{"compound": "Sn3SbTe2", "space_group": "Immm, orthorhombic", "method": "r2SCAN+rVV10", "bulk modulus [GPa]": 50}
{"compound": "clinopyroxene MgGeO3", "space_group": "C2/c", "method": "AMSET without the carriers' screening of phonons (r2SCAN's bands fitted to HSE06's, with spin-orbit coupling)", "hole mobility at 300 K (AMSET) [cm2/V·s]": 9, "maximum p-type power factor at 300 K from AMSET [μW/(cm K²)]": 2.3, "p-type Seebeck coefficient S (10¹⁹ cm⁻³, 300 K, AMSET) [uV/K]": 385, "peak p-type ZT at 300 K with an assumed lattice thermal conductivity": 0.07, "hole mobility μh at 300 K along the second-highest-mobility axis (AMSET) [cm2/V·s]": 4, "1/τ_POP (holes, pure crystal, 300 K) [per ps]": 87.6}
{"compound": "Fe4AlSi3", "space_group": "P4/mmm, tetragonal", "method": "DFT-r2SCAN", "crystal density [g/cm3]": 6.69, "energy above the lowest-energy combination of other phases [meV atom⁻¹]": 1, "E_coh [eV/atom]": 4.83, "electronic DOS g(EF) [per eV per atom]": 0.26}
{"compound": "Sr2In2O5", "space_group": "Pbcm, orthorhombic", "method": "DFT-HSE06", "magnetization M [μB per atom]": 0.00}
{"compound": "Na2Ti6O13", "space_group": "C2/m", "method": "r2SCAN+rVV10", "atomic volume [A^3/atom]": 12.1, "experiment": "volume 12.20 Å³/atom (diffraction)"}
{"compound": "Y2MgS3", "space_group": "P-3m1, trigonal", "method": "r2SCAN, from the optical spectrum", "plasma frequency ωp of the free electrons [eV]": 3.51}
{"compound": "TaNbC2", "space_group": "R-3m, rhombohedral", "method": "DFT-r2SCAN", "computed Eg [eV]": 0.00}
{"compound": "LaPtSi2", "space_group": "Cmcm", "system": "(110) surface", "method": "DFT-r2SCAN", "E_vac − EF [eV]": 2.93}
{"compound": "Na2AlF5", "space_group": "Cmcm", "method": "DFT-r2SCAN", "crystal density [g/cm3]": 2.58, "energy above the lowest-energy combination of other phases [meV atom⁻¹]": 39, "E_coh [eV/atom]": 4.71}
{"compound": "Sc4Mg3Cu", "space_group": "P4/mmm", "method": "vdW-DF-cx", "crystal density [g/cm3]": 3.06, "energy above the lowest-energy combination of other phases [meV atom⁻¹]": 21, "electronic DOS g(EF) [per eV per atom]": 1.04}
{"compound": "(01-11)-oriented anti-CdI2-type dititanium oxide surface", "space_group": "P-3m1, trigonal", "method": "DFT-r2SCAN", "E_vac − EF [eV]": 3.50}
{"compound": "Ti2Si2O7", "space_group": "C2/m, monoclinic", "method": "r2SCAN, with HSE06's ε∞", "highest phonon frequency at Γ with the non-analytical term correction [cm^-1]": 1253}
{"compound": "tiemannite (mercuric selenide)", "method": "r2SCAN+rVV10, with independent particles", "k_film(365 nm)": 1.24, "Re(ñ) of the film at 365 nm": 2.32}
{"compound": "CaSc2Pt3", "space_group": "P4/mmm, tetragonal", "method": "DFT-r2SCAN", "modulus of rigidity (G) [GPa]": 40, "Young's modulus [GPa]": 108}
{"compound": "Cu2InAlSe4", "space_group": "I-4, tetragonal", "method": "DFT-HSE06", "computed min. direct gap [eV]": 1.47}
{"compound": "CuCd2(PO4)2", "space_group": "P-1", "system": "temperature: 300, grain: 50, mass of: Cd, mass: 65.4", "method": "Boltzmann equation in r2SCAN+U, with Cd's mass set to 65.4", "remark": "without scattering by spins", "Tr(κph)/3 at T = 300 K from the phonon Boltzmann equation at the r2SCAN+U level, with one atomic species assigned a different mass [W/(m K)]": 4.51, "largest principal value of the r2SCAN+U BTE lattice thermal conductivity tensor at 300 K after mass substitution on one element [W/(m K)]": 5.10, "κ_lat along the lowest-conductivity axis (T = 300 K, BTE, r²SCAN+U, mass of one atomic species changed) [W/(m K)]": 3.72, "ratio of κph in the most conductive direction to that in the least conductive at 300 K with one element assigned a different mass (BTE, r2SCAN with Hubbard U)": 1.37, "isotopically pure κ_lat at 300 K (orientational average, phonon BTE, r²SCAN+U, mass substitution on one element) [W/(m K)]": 4.53, "a-axis phonon thermal conductivity κph at T = 300 K (Boltzmann transport, r2SCAN with Hubbard U, one element's mass artificially changed) [W/(m K)]": 4.72}
{"compound": "Sr2YIrO6", "space_group": "P21/c, monoclinic", "method": "DFT-r2SCAN", "atomic volume [A^3/atom]": 13.7}
{"compound": "Sr3MgGeN4", "space_group": "Pnna, orthorhombic", "method": "DFT-HSE06", "computed min. direct gap [eV]": 2.58}
{"compound": "La3In5O12", "space_group": "Ia-3d, cubic", "method": "r2SCAN0", "static dielectric constant": 13.8}
{"compound": "anti-ThCr2Si2-type Er2BiO2", "space_group": "I4/mmm", "system": "(102) surface", "method": "DFT-r2SCAN", "surface energy [J/m^2]": 0.92}
{"compound": "Hg3BeSe4", "space_group": "I-42m, tetragonal", "method": "G0W0@r2SCAN", "G0W0 onset of fast impact ionisation for electrons [eV]": 6.49, "one-shot GW band gap adopted for the impact-ionization rate calculation [eV]": 0.75, "fast impact ionisation onset E_onset for holes (G₀W₀) [eV]": 3.8, "electron lifetime τ(Ec + 15 eV) from G_0W_0 [fs]": 0.67}
{"compound": "Ba2CdBi2", "space_group": "Cmc21, orthorhombic", "method": "r2SCAN+rVV10", "atomic volume [A^3/atom]": 39.3}
{"compound": "Zn2SnGeP4", "space_group": "I-4", "method": "G0W0@r2SCAN (with r2SCAN's spin-orbit coupling added)", "computed smallest direct gap from G0W0 with spin-orbit coupling [eV]": 1.98, "computed minimum direct gap minus fundamental gap from G0W0 with spin-orbit coupling [eV]": 0.07}
{"compound": "CrGeO4", "space_group": "C2/m, monoclinic", "method": "r2SCAN+U", "bulk modulus [GPa]": 240}
{"compound": "AlB2-type magnesium diboride", "method": "DFT-r2SCAN", "atomic volume [A^3/atom]": 9.6, "experiment": "volume 9.68 Å³/atom (diffraction)"}
{"compound": "Zn2TeO5", "space_group": "C2/c, monoclinic", "method": "DFT-r2SCAN", "highest principal lattice thermal conductivity (LTC) at 300 K from an r2SCAN phonon BTE calculation [W/(m K)]": 4.18, "lattice thermal conductivity enhancement on isotopic purification at 300 K (r2SCAN) [%]": 0.6}
{"compound": "HfCo3B2", "space_group": "P6/mmm, hexagonal", "method": "DFT-r2SCAN", "magnetization M [μB per atom]": 0.00}
{"compound": "Tl5Nb2S4Br9", "space_group": "Immm", "method": "DFT-HSE06", "computed Eg [eV]": 2.60}
{"compound": "Sr2Ni3", "space_group": "Cmce, orthorhombic", "method": "DFT-r2SCAN", "modulus of rigidity (G) [GPa]": 26, "Young's modulus [GPa]": 69}
{"compound": "La4Ni3O10", "space_group": "I4/mmm", "system": "(101) surface", "method": "DFT-r2SCAN", "surface energy [J/m^2]": 1.38}
{"compound": "LiSnN", "space_group": "P63mc, hexagonal", "system": "temperature: 300, grain: 20, mass of: Li, mass: 23.0", "method": "Boltzmann equation in r2SCAN+rVV10, with Li's mass set to 23", "wave-like tunneling fraction of the lattice thermal conductivity at 300 K from the Boltzmann transport equation in r2SCAN with the mass of one element altered [%]": 3.47, "four-phonon scattering fraction for heat-carrying modes at 300 K from the Boltzmann transport equation with r2SCAN and an altered atomic mass for one element [%]": 17.6, "phonon MFP at 50% κL accumulation at 300 K from the r2SCAN BTE with the atomic mass of one element modified [nm]": 15.3, "lattice thermal conductivity along the a axis at 300 K from the Boltzmann transport equation in r2SCAN with the atomic mass of one element changed [W/(m K)]": 5.08, "r2SCAN lattice thermal conductivity κ_lat in the b direction at 300 K from the Boltzmann transport equation with one element's mass altered [W/(m K)]": 5.08, "phonon thermal conductivity in the c direction at 300 K from the BTE with r2SCAN force constants and one element assigned a different mass [W/(m K)]": 1.85}
{"compound": "chalcopyrite silver gallium telluride", "method": "HSE06 with spin-orbit coupling", "computed Eg [eV]": 1.00, "experiment": "band gap 1.32 eV (chalcopyrite, direct)"}